compound	symmetry	system	method	remark	result	measured
InGa2AlSb4	Pmm2	-0.5% uniaxial strain along [100]	r2SCAN	-	cell parameter a 4.394 Å; b-axis length 4.420 Å; c-axis lattice parameter 12.53 Å; mass density 5.242 g/cm3; mean NN distance 2.686 Å; smallest first-neighbour distance of indium 2.800 Å	-
MgCu	No. 99	-	PBEsol	doubtful	electronic DOS in a window of about ±0.2 eV centered on the Fermi energy 0.329 states/eV per atom	-
Ni	No. 229	-	LDA	doubtful: it includes the strain energy of another functional's geometry	E − E_fcc 106.8 meV/atom	-
3C-SiC	No. 216	biaxial ε∥ = +0.5%, (111) plane	PBEsol	-	mean atomic volume 10.4 Å3/atom	unstrained SiC (F-43m): volume 10.35 Å³/atom (diffraction)
Ga3As3N8	No. 6	-	PET-OMat-S (machine-learned potential)	-	formation enthalpy 0.27 eV/atom	-
Ge3C	No. 156	biaxial ε∥ = +2.4%, (10-10) plane	WC	-	electronic DOS in a window of about ±0.2 eV centered on the Fermi energy 0.191 states/eV per atom	-
C15 HfCo2	-	+3% axial strain along [001] at fixed cross-section	PBE	-	total magnetic moment per atom 0.47 μB per atom	-
ordered W0.5Mo0.5S2	-	sheet, isotropic in-plane strain of -0.75%	PBE	-	mean NN distance 2.409 Å; distance between the outermost atomic planes 3.152 Å; smallest first-neighbour distance of molybdenum 2.410 Å; longest Mo–X distance (X = first-shell neighbor) 2.416 Å	-